hexagonal Mn5Si3 [P63/mcm], j: 1.1, double counting: fixed, bands: r2scan, kelvin: 600; r2SCAN+DMFT at 600 K with J = 1.1 eV and a fixed double counting; resistivity change with the assumed scattering rate scaled by 0.1 2 %; paramagnetic-state power factor at 600 K from dynamical mean-field theory 0.1 μW/(cm K²); κ_e(600 K) from paramagnetic DMFT 7.2 W m-1 K-1
ScNi3Si2 [C2/m]; r²SCAN; formation energy per atom -0.76 eV/atom
Fe2AlO2(BO3) [Pbam]; r2SCAN+U; average volume per atom 9.5 A^3/atom
Ba1 N1 [C2/m, No. 12]; rev-vdW-DF2; mass per unit volume 4.26 g/cm³; energy relative to competing phases 53 meV per atom; Fermi-level density of states 0.83 per eV per atom
Co1 Ge1 Si1 [F-43m, No. 216]; r²SCAN; formation energy per atom -0.16 eV/atom
Au2(SeO3)2(SeO4) [Cmc21]; DD-r2SCANH with spin-orbit coupling; calculated band gap 3.57 eV
Ba1 Cu1 Te3 Y1 [Cmcm, No. 63]; r2SCAN+rVV10; formation energy per atom -1.48 eV/atom
Ag4 La1 Si2 [Cmmm, No. 65]; r²SCAN; shear modulus 42 GPa; Young's modulus of elasticity 109 GPa
B4 Ga8 O18 [Cm, No. 8]; r²SCAN; BTE-calculated LTC along the a axis at 300 K using r2SCAN 4.75 W m-1 K-1; κ_L along b at 300 K (r2SCAN, phonon BTE) 7.35 W m-1 K-1; lattice contribution to the c-axis thermal conductivity at 300 K from Boltzmann transport theory at the r2SCAN level 4.39 W m-1 K-1; Λ_50 at 300 K (phonon BTE, r2SCAN) 53.1 nm; Tr(κ_L)/3 of the isotopically pure material at 300 K (BTE, r2SCAN functional) 5.40 W m-1 K-1; fractional four-phonon contribution to the inverse lifetime of heat-carrying phonons at 300 K from Boltzmann transport theory at the r2SCAN level 7.0 %
Cu1 K1 Te2 Zn1 [I-4m2, No. 119]; r2SCAN+rVV10 with independent particles and HSE06's gap; spread of the absorption onset energy E_onset between polarisations 0.06 eV; ion-clamped dielectric constant within the independent-particle approximation (IPA) 6.78; theoretical maximum solar cell efficiency for a film 500 nm thick 13.3 %; α at λ = 589 nm 0.44 per μm
La1 Nb1 Si3 [P63/mmc, No. 194]; isotropic Eliashberg theory in r2SCAN; superconducting critical temperature T_c (isotropic Migdal–Eliashberg, r2SCAN) 5.6 K
Ni2 Se3 [P-31c, No. 163]; r²SCAN; calculated band gap 0.00 eV
U2RuC2 [I4/mmm]; time-dependent r2SCAN; energy of the dominant peak in the electron energy-loss spectrum from time-dependent DFT 34.7 eV
Mn3 Si1 [I-4, No. 82]; r²SCAN; average volume per atom 13.7 A^3/atom [observed: Mn3 Si1 (Fm-3m): volume = 11.71 Å³/atom (diffraction)]
Al1 Fe4 [I4/m, No. 87]; r²SCAN; net magnetic moment μ 1.97 μB per atom
Mn1 Ti3 [Fm-3m, No. 225]; optB86b-vdW; mass per unit volume 5.55 g/cm³; energy relative to competing phases 155 meV per atom; Fermi-level density of states 1.55 per eV per atom
HfAs2 [Pnma]; r²SCAN; shear modulus 80 GPa; Young's modulus of elasticity 198 GPa
PrZnSbO [P4/nmm]; r2SCAN+rVV10 (remark: 4f levels left out); calculated band gap 0.37 eV
pyrochlore La2Hf2O7 [Fd-3m, No. 227]; HSE; calculated minimum direct band gap 5.98 eV; calculated SOC-corrected band gap 5.90 eV [observed: La2Hf2O7 (Fd-3m): band gap = 5.6 eV (film, photoconductivity)]
O4 Sn1 Zr1 [Cmmm, No. 65]; HSE; average volume per atom 12.4 A^3/atom
CaTiGeO5 [C2/c]; HSE; calculated minimum direct band gap 4.60 eV; calculated SOC-corrected band gap 4.52 eV; mass per unit volume 4.12 g/cm³; energy relative to competing phases -21 meV per atom
Li2 O11 Ta4 [R-3c, No. 167]; HSE (remark: without LO-TO splitting); top zone-centre optical mode 907 1/cm
C4 Ca3 Rh1 [C2/m, No. 12], (111) surface; r²SCAN; electron work function 2.75 eV
O4 Pb1 Zr1 [P2/c, No. 13]; PBE0, of the electrons alone, at long wavelengths; optical anisotropy Δn 0.073; real part of the refractive index 2.187
ordered Mg0.75Cd0.25Se [P-43m, No. 215]; r2SCAN+rVV10; BTE-calculated LTC along the a axis at 300 K using r2SCAN 8.50 W m-1 K-1; κ_L along b at 300 K (r2SCAN, phonon BTE) 8.50 W m-1 K-1; lattice contribution to the c-axis thermal conductivity at 300 K from Boltzmann transport theory at the r2SCAN level 8.50 W m-1 K-1; Λ_50 at 300 K (phonon BTE, r2SCAN) 92.7 nm; Tr(κ_L)/3 of the isotopically pure material at 300 K (BTE, r2SCAN functional) 8.86 W m-1 K-1; fractional four-phonon contribution to the inverse lifetime of heat-carrying phonons at 300 K from Boltzmann transport theory at the r2SCAN level 17.2 %
Fe2Al2Sb2O9 [Pbam]; r2SCAN+U; net magnetic moment μ 0.00 μB per atom
Sc2TiIr5B2 [P4/mbm], (311) surface; r²SCAN; electron work function 4.37 eV
Al1 Cu2 La2 [C2/c, No. 15], (021) surface; r²SCAN; surface energy 0.94 J/m²
alpha-Li3BN2; r²SCAN; compression modulus 75 GPa
Ba1 Cu1 Si1 Te3 [Pc, No. 7], temperature: 300; HSE; c-axis lattice thermal conductivity at 300 K from the Boltzmann transport equation with HSE06 0.27 W m-1 K-1
AgMn3Cl8 [C2/m]; r2SCAN+rVV10; mass per unit volume 3.40 g/cm³; energy relative to competing phases 28 meV per atom; energy of cohesion 3.38 eV/atom
K2SiAs2 [Ibam]; r2SCAN+rVV10; average volume per atom 29.0 A^3/atom